{"compound": "LaBiAl2O6", "space_group": "P4/mmm", "method": "HSE06@PBE", "calculated lowest direct bandgap [eV]": 4.610}
{"compound": "cubic SrTiO3", "space_group": "Pm-3m", "system": "-1% uniaxial strain along [001]", "method": "AM05", "lowest ω_opt(Γ) (< 0 if imaginary) [cm-1]": -106.1}
{"compound": "B2 RuSi", "measured": "RuSi (P213): band gap 0.26 eV (electrical transport)", "method": "TPSS", "calculated energy gap [eV]": 0.0}
{"compound": "SiGe", "space_group": "P-6m2", "system": "at 0.5 GPa", "method": "GGA-PBE", "volume strain ε_V [%]": -0.650}
{"compound": "Hf3Ti2MoN6", "space_group": "Pm", "system": "-0.8% biaxial strain in the (010) plane", "method": "r²SCAN", "mean density of states in a window of roughly ±0.4 eV centred on E_F [states/eV per atom]": 0.365, "elastic strain energy [meV atom⁻¹]": 2.457, "direction-averaged in-plane stress σ_ip (positive for tension) [GPa]": -4.410}
{"compound": "Cu", "space_group": "Fm-3m", "method": "MEAM (force field)", "structural energy difference ΔE relative to the bcc phase [meV atom⁻¹]": -81.35}
{"compound": "Hf2S3Se", "system": "sheet, +3% uniaxial strain in its plane, at right angles to a shortest lattice vector", "method": "r²SCAN", "remark": "without LO-TO splitting", "top zone-centre optical mode [cm-1]": 321}
{"compound": "4H-ZnS", "space_group": "P63mc", "measured": "band gap 3.85 eV (4H)", "method": "LDA", "calculated energy gap [eV]": 2.2}